Computed values

When Ba3La3Cu6O14 (space group Fmm2) is calculated with r2SCAN+rVV10, the elongation of the crystal's equilibrium form is 1.02, the Wulff shape flatness is 1.066, the largest {hkl} Wulff area fraction is 19 %, the weighted surface energy of the Wulff shape is 1.19 J/m2, the formation energy at a particle size of 5 nm is -2.069 eV atom⁻¹ and the Wulff crystal sphericity is 0.96.

We ran HSE06+D3 on gallium(II) sulfide (GaS) (space group #160) and found that its cell volume per atom is 20.8 Å³/atom. Experimentally, GaS (P63/mmc) has a volume of 21.57 Å³/atom (diffraction).

When erbium titanate (Er2Ti2O7) (space group #227) is calculated with r2SCANh (remark: 4f levels left out), the calculated minimum vertical gap between the valence and conduction bands is 4.19 eV.

When MnIr2 intermetallic (space group #63) is calculated with DFT (r2SCAN), the maximum on-site magnetic moment is 3.35 Bohr magnetons, the magnetic polarization J is 0.00 T, the absolute spin polarisation at the Fermi level is 0.00 % and the energy advantage of parallel spin alignment over the best alternative arrangement is -144 meV per magnetic atom.

When a (100)-oriented surface of vanadium iron germanide (V2FeGe) (space group #131) is calculated with DFT (r2SCAN), the γ_surf is 2.15 J/m2.

We ran the study of a defect (r2SCAN, against HSE06's band edges) on a copper atom occupying a calcium lattice site (Cu_Ca) in calcium molybdenum oxide (CaMo2O7) (space group #4) and found that its E_f(defect) at EF = (EV + EC)/2 for the most favorable chemical potentials is 0.18 eV.

When silver tin telluride (AgSn15Te16) (space group #229) is calculated with r2SCAN+rVV10, the density is 6.56 g/cc, the decomposition energy ΔEd (compound minus competing phases) is 5 meV/atom, the cohesive energy is 3.24 eV atom⁻¹ and the density of states at the Fermi energy is 0.25 per eV per atom.

We ran HSE06+D3 on chalcopyrite CdGeP2 (space group I-42d) and found that its calculated VBM–CBM gap is 1.95 eV. Experimentally, it has a band gap of 1.8 eV.